[PBEsol] epsilon-FeSi-type NiSi: cell volume per atom = 11.1 Å³ per atom [measured: NiSi (Pnma): volume 12.09 Å³/atom (diffraction)]
[PBEsol] NbLaBa2O6 [C2/m], -1% uniaxial strain along [100]: strain energy = 0.774 meV per atom, uniaxial tensile stress (negative in compression) = -1.571 GPa
[r2SCAN+rVV10] PbAl3 [Pm-3m]: formation energy = 0.37 eV atom⁻¹
[PET-OMat-S (machine-learned potential)] Zn2Eu3Ba [P4mm] (remark: without LO-TO splitting): highest Γ-point phonon frequency = 111 cm⁻¹
[r2SCAN+D3(BJ)] Sc2YAl2N5 [R3m]: lowest q = 0 optical phonon frequency ν_opt (minus sign if imaginary) = 115.5 cm⁻¹, average ε∞ = 8.149, polarization-averaged long-wavelength refractive index = 2.855
[MACE-MPA-0 (machine-learned potential)] Hg4STe3 [C2/m]: K0 = 41 GPa
[PBEsol+DMFT] ZrCo2Ge2 [I4/mmm]: largest local d moment surviving at long times in the paramagnet = 0.186 μB, largest instantaneous d-shell magnetic moment = 1.393 μB, quasiparticle mass enhancement 1/Z = 1.321
[r2SCAN+rVV10] Al4Te2SeS [R3m]: hole effective mass (harmonic mean over directions) = 0.465 m_e
[LAK] Ga2Al2N3As [P3m1], +1% biaxial strain in the (0001) plane: average DOS within approximately ±0.2 eV of the Fermi level = 0.077 states/eV per atom
[MACE-MPA-0 (machine-learned potential)] CaSr3O4 [P-43m]: speed of sound (shear waves, polycrystal) = 2.268 km s⁻¹, Debye characteristic temperature from elastic data = 273.3 K
[r2SCAN] L12 InPt3 [Pm-3m], -0.8% biaxial strain in the (111) plane: lattice constant a = 4.003 Å, theoretical density = 18.12 g/cc, average nearest-neighbour interatomic distance = 2.816 Å, shortest bond length from In to its first coordination sphere = 2.816 Å, first-shell In bond distance (max.) = 2.846 Å, perpendicular strain ε⊥ along the (111) normal = 0.785 % [measured: unstrained InPt3 (Cu3Au type, Pm-3m): a = 3.99 Å; unstrained InPt3 (yixunite, Pm-3m): density 18.33 g/cm³]
[r2SCAN+rVV10] HfSeTe [P3m1], +2.4% uniaxial strain along [11-20]: theoretical band gap Eg = 0.00 eV
[HSE06] HgZnSeTe [Cm]: theoretical band gap Eg = 0.30 eV
[PBEsol] CdCaOTe [P63mc]: theoretical minimum direct band gap = 0.528 eV
[DSH] Zn5S3Te2 [C2], +1.5% uniaxial strain along [010]: theoretical minimum direct band gap = 2.835 eV
[PBEsol] Hg2Cd4Se2TeS3 [C2]: formation energy = -0.42 eV atom⁻¹
[PBEsol] Fe4TiTa [F-43m]: theoretical band gap Eg = 0.00 eV
[LDA] Li2GeSe3 [Imm2] (remark: without LO-TO splitting): highest Γ-point phonon frequency = 386 cm⁻¹
[r2SCAN] CuNiRhSc [F-43m] (remark: doubtful: the average over energy may be far from the value at the Fermi level itself, and can even change the other way): average DOS within approximately ±0.2 eV of the Fermi level = 0.567 states/eV per atom
[HSE06] W3MoNb6 [Amm2]: cell volume per atom = 16.8 Å³ per atom
[PBEsol] HgPtTaLi [F-43m]: theoretical minimum direct band gap = 1.300 eV
[r2SCAN] ScFeF6 [R-3]: theoretical density = 3.187 g/cc, average nearest-neighbour interatomic distance = 1.943 Å, c lattice constant = 13.71 Å, average of the 6 shortest interatomic distances from the Sc site = 2.017 Å
[LDA] CdLi2F6 [Fm-3m]: lowest q = 0 optical phonon frequency ν_opt (minus sign if imaginary) = -224.7 cm⁻¹
[HSE12s+SOC] PtPd4La [Cmmm]: cell volume per atom = 18.4 Å³ per atom